First-principles data

[r2SCAN+rVV10] Co2Pt5Ni5 (space group C2/m, no. 12): density of states within about 0.4 eV of the Fermi level = 0.960 states/eV per atom, spin polarisation near the Fermi level = -61.94 %, largest spin moment on one atom = 2.156 μB
[SevenNet-l3i5 (machine-learned potential)] AlGaB4 (space group Fmm2): energy of formation = 0.1 eV per atom
[optPBE-vdW] C2N2S (space group Cmce, no. 64): onset of strong absorption (10 per μm) = 4.928 eV, reflectance at 589 nm = 8.695 %, refractive index at 589 nm = 1.836, extinction coefficient at 589 nm = 0.000, refractive index at 193 nm = 2.585, extinction coefficient at 193 nm = 1.612
[LDA] Zn4SSe3 (space group P3m1): calculated smallest direct gap = 1.212 eV
[LDA] FeCo3Pd3 (space group Imm2, no. 44), external pressure of 4 GPa: density of states within about 0.2 eV of the Fermi level = 0.851 states/eV per atom, spin polarisation near the Fermi level = -65.35 %, largest spin moment on one atom = 2.805 μB
[GGA-PBEsol] tetragonal BaWO4, -1.5% biaxial strain parallel to (001): volume = 16 Å³ per atom
[MS0] Pb2GeO4 (space group I4/mmm, no. 139): energy of formation = -1.3 eV per atom
[PET-MAD-S 1.6 (machine-learned potential)] TiW4Si3C8 (space group P3m1, no. 156): elastic constant C44 = 75.34 GPa, Poisson's ratio (Hill average) = 0.312, longitudinal speed of sound in a polycrystal = 6.347 km/s, transverse speed of sound in a polycrystal = 3.316 km/s, elastic Debye temperature = 485.1 K
[r²SCAN] YbIn2O4 (space group C2/m, no. 12), +3% [0001]/[1-100] shear strain: mean electron mass = 0.26 electron masses
[r²SCAN] RuPt4NiGe4 (space group Amm2, no. 38): density of states within about 0.2 eV of the Fermi level = 0.493 states/eV per atom, shear modulus (Hill average) = 59.68 GPa, Young's modulus (Hill average) = 161.5 GPa, Poisson's ratio (Hill average) = 0.353, longitudinal speed of sound in a polycrystal = 4.454 km/s, transverse speed of sound in a polycrystal = 2.123 km/s
[GGA-PBEsol] FeAl5 (space group P-62m): calculated band gap = 0.0 eV
[MGGAC] Ca6SO2Br6 (space group P-31m, no. 162), in the Ca6SO2Cl6 lattice: calculated band gap = 4.0 eV
[MACE-MPA-0 (machine-learned potential)] Ni3Pd3InSn (space group Pm, no. 6), +2% biaxial strain parallel to (010): energy relative to the unstrained cell = 7.067 meV/atom, mean in-plane stress, positive in tension = 3.597 GPa
[HSE06+D3(BJ)] P (space group I4/mmm) (remark: doubtful): mean Fermi velocity = 14.91 10⁵ m/s
[GGA-PBEsol] FeNi2Co2Pt4 (space group Cm, no. 8): net moment = 1.0 μB per atom
[HSE06] In5Ga3P4As4 (space group Cm), +1.5% biaxial strain in the (010) plane: calculated band gap = 0.8 eV
[AM05+U] Ce2FeGe4 (space group Amm2, no. 38): net moment = 0.1 μB per atom
[GGA-PBEsol] Li2SrNb2O7 (space group I4/mmm), +0.5% biaxial strain in the (001) plane: energy relative to the unstrained cell = 0.581 meV/atom, mean in-plane stress, positive in tension = 1.681 GPa
[GGA-PBEsol] Au2GaBSe4 (space group Ama2): volume = 22 Å³ per atom
[HSE06] BaCaAl4Se4Te4 (space group C222): energy of formation = -1.2 eV per atom
[r²SCAN] Y2FeO4 (space group I4/mmm, no. 139), external pressure of 4 GPa: lattice constant a = 3.704 Å, lattice constant c = 12.07 Å, density = 5.972 g/cm³, mean distance to the nearest neighbour = 2.016 Å, shortest distance from O to its first shell of neighbours = 1.852 Å, longest distance from O to its first shell of neighbours = 2.220 Å
[HSE06] CSi4 (space group I41/amd): volume = 16 Å³ per atom
[MACE-MPA-0 (machine-learned potential)] CdZn7S8 (space group P3m1, no. 156): volume = 21 Å³ per atom
[TASK] MnCo2Ge (space group Fm-3m), +1.6% biaxial strain in the (001) plane (remark: doubtful: the run may have ended in a false, metastable or unconverged electronic or spin state): density of states within about 0.2 eV of the Fermi level = 0.487 states/eV per atom, mean Fermi velocity = 4.326 10⁵ m/s, spin polarisation near the Fermi level = -3.26 %, largest spin moment on one atom = 3.533 μB [lab value: unstrained MnCo2Ge (Fm-3m): ordered moment 3.25 μB (for Mn, XMCD)]